Calculated properties

compound & space group & method & V/N [Å³/atom] & expt. \\
\hline
BiSbTe & Pnma, no. 62 & r2SCAN+rVV10 & 33.1 & - \\
Cu3MnSe4 & P-43m, no. 215 & r²SCAN & 21.8 & - \\
double perovskite CeCl6Cs2Na & - & r2SCAN+U & 32.9 & - \\
double perovskite La2NaO6Ta & - & r²SCAN & 13.9 & - \\
BaGd2NiO5 & Immm, no. 71 & r2SCAN+U & 14.1 & volume 14.07 Å³/atom (diffraction) \\
CuF6K2Na elpasolite & - & r²SCAN & 13.7 & - \\
BaCaO2 & Pnma, no. 62 & r²SCAN & 17.6 & - \\
NH4Be2(BO3)F2 (ABBF) & R3, no. 146 & r2SCAN+rVV10 & 8.2 & - \\